SCAN run on antiperovskite MgCo3C (space group Pm-3m) finished: net moment = 0.7 μB/atom
HSE06 hybrid DFT run on tetragonal Cr2TeO6 (space group P4_2/mnm) (remark: not the ground state) finished: net moment = 0.7 μB/atom
r2SCAN meta-GGA run on tetragonal potassium iron(II) fluoride (KFeF3) (space group P4/mmm) finished: net moment = 0.0 μB/atom
r2SCAN meta-GGA run on trigonal MnLi2N2 (space group P-3m1) finished: net moment = 0.6 μB/atom
DFT (PBE) run on tetragonal NbCrS2O10 (space group P4) finished: net moment = 0.2 μB/atom
PBE+U run on monoclinic NiHgAs2O7 (space group C2/c) finished: net moment = 0.2 μB/atom
WC run on trigonal Pt3Co5Fe2 (space group P3m1) finished: net moment = 1.4 μB/atom
DFT (PBE) run on orthorhombic Zn5Co7C3 (space group Pmma) finished: net moment = 0.0 μB/atom
DFT (PBE) run on cubic RhFe3N (space group Pm-3m), ε_biax = +1.6% in the (111) plane, all other strains zero finished: net moment = 1.5 μB/atom; vs lab value: unstrained RhFe3N (Pm-3m): saturation moment per atom 1.66 μB (powder, saturation magnetisation)
optB86b-vdW run on trigonal NiCo2Fe3 (space group P-3m1) finished: net moment = 2.0 μB/atom
r2SCAN meta-GGA run on hexagonal GeCr4O7 (space group P6_3) finished: net moment = 0.0 μB/atom
HSE06 hybrid DFT run on cubic neodymium monosulfide (NdS) (space group Fm-3m), uniaxial [001] strain of -2.4% finished: net moment = 1.6 μB/atom